Computed values

formula	symmetry	system	theory	remark	result	experiment
BaZn₂O₃	Immm, no. 71	-	SevenNet-0 (machine-learned potential)	-	formation energy -1.83 eV per atom	-
Pd₇Pb	Fm3̄m, no. 225	at 2 GPa	DFT (r2SCAN)	-	density of states within about 0.2 eV of the Fermi level 1.165 states/eV per atom	-
BaIn₂	P6/mmm, no. 191	-	SG4	without LO-TO splitting	highest zone-center phonon frequency 144 cm⁻¹	-
Fe3Ge	Pm-3m	-	TM	-	net magnetic moment 1.61 μB per atom	net moment 1.65 μB/atom (by magnetisation measurements)
K4NiO4	C2/m	spins ferromagnetic	hybrid DFT (HSE06)	-	largest spin moment on one atom 1.017 μB	-
Au₅Cu₃	P4/mmm, no. 123	-	DFT (r2SCAN)	doubtful	lattice constant a 2.834 Å	-
ScPt₂Co	P4/mmm, no. 123	-	vdW-DF2	-	density of states within about 0.2 eV of the Fermi level 0.905 states/eV per atom; mean Fermi velocity 2.645 10⁵ m/s; spin polarisation near the Fermi level -70.83 %; largest spin moment on one atom 1.532 μB	-
InTe (indium monotelluride)	C2/m, no. 12	-	rev-vdW-DF2	-	hole mass (harmonic mean over directions) 0.190 m_e	InTe (tetragonal, I4/mcm): hole mass 0.26 m_e